With DFT-r2SCAN, we obtain for BaPtCm2O5 in P4/mbm, tetragonal a distance between the nearest platinum and oxygen atoms of 2.01 Å, a shortest Cm–O bond length of 2.29 Å and a distance between the nearest barium and oxygen atoms of 2.97 Å. With r2SCAN+U+rVV10, we obtain for RbCuRhCl6 in C2, monoclinic an average volume of rubidium atoms by Bader partitioning of 28.4 Å3, an average volume of copper atoms by Bader partitioning of 10.5 Å3, an average volume of rhodium atoms by Bader partitioning of 13.1 Å3 and an average volume of chlorine atoms by Bader partitioning of 28.2 Å3. Calculations on Ba2Ir2GaSn3 in Cm, monoclinic with DFT-r2SCAN yield a real permittivity ε′ at 633 nm of -0.81 and an imaginary relative permittivity (2nk) at 633 nm of 11. With DFT-r2SCAN, we obtain for NbRhIrZn in F-43m, cubic a ⟨q_Bader⟩(Nb) of 1.52 e, a ⟨q_Bader⟩(Rh) of -0.67 e, a ⟨q_Bader⟩(Ir) of -1.25 e and a ⟨q_Bader⟩(Zn) of 0.40 e. Calculations on MnSn2Te4 in C2/m, monoclinic with r2SCAN+rVV10 yield a slope of ln(magnetic moment) vs. ln(volume) of 0.38 and a modulus of hydrostatic compression of 38.3 GPa. With DFT-r2SCAN, we obtain for SrPd2In4 in Pnma, orthorhombic a (ρλ)_max (worst transport axis) of 36.4 ×10⁻¹⁶ Ω m². With r2SCAN+rVV10, we obtain for Tl3Pu3HfTe8 in R-3m, rhombohedral a per-atom electron population of the occupied Hf(5d) states of 2.7, a per-atom electron population of the occupied Te(5s) states of 1.6, an occupied Te 5s band center relative to the valence band maximum of -10.60 eV, a per-atom electron population of the occupied Te(5p) states of 4.4 and an occupied Te 5p band center relative to the valence band maximum of -2.12 eV. With r2SCAN+rVV10, we obtain for CaYAuTe2Se in Cmcm a rate of change of the band gap with pressure of -29.9 meV/GPa, a theoretical band gap volume deformation potential of 1.56 eV, a theoretical dE_g^dir/d ln V of 1.56 eV and a modulus of hydrostatic compression of 52.2 GPa. Calculations on AuP2 in Cmmm with DFT-r2SCAN yield a reflectivity at 450 nm of 34 %, a reflectivity at 550 nm of 43 %, a reflectivity at 633 nm of 48 % and a reflectivity at 650 nm of 49 %. With r2SCAN+rVV10, we obtain for FrNbOBr4 in C2, monoclinic an energy offset between the first and second valence bands of 0.10 eV. Calculations on LaVO2(IO3)4·H2O in P21 with DFT-r2SCAN yield a V/N of 14 Å^3/atom. Experimentally, it has a volume of 14.03 Å³/atom (293 K, diffraction). Calculations on NdBe13 in Fm-3c, cubic with DFT-r2SCAN yield an unscreened Drude plasma energy of 4.15 eV, a lowest plasmon excitation energy of 16.89 eV, a percentage of solar radiation absorbed by an opaque slab of 46 %, a visible light transmittance of a 10 nm film of 30 % and an avg. Im ε_inter for λ from 800 to 2500 nm of 20. With DFT-r2SCAN, we obtain for Zr3CoIr2ZnAl2 in Amm2 a magnetization M of 0.0 μB/atom. With DFT-r2SCAN, we obtain for CaLaCuIn in F-43m, cubic (remark: metallic, and in good metals electrons carry most of the heat) a B/G ratio of 2.48, a P-wave velocity VP of 3.64 km/s, a transverse speed of sound of 1.86 km/s, a Debye-averaged speed of sound of 2.09 km/s, a Debye temp. of 207 K and a lower limit of lattice thermal conductivity of 0.46 W/m·K. With DFT-r2SCAN, we obtain for La2Cu3Au2 in C2/m, monoclinic a V/N of 21 Å^3/atom. Calculations on NbPd2Al3 in P4/mmm, tetragonal with DFT-r2SCAN yield a (ρλ)_max (worst transport axis) of 15.1 ×10⁻¹⁶ Ω m².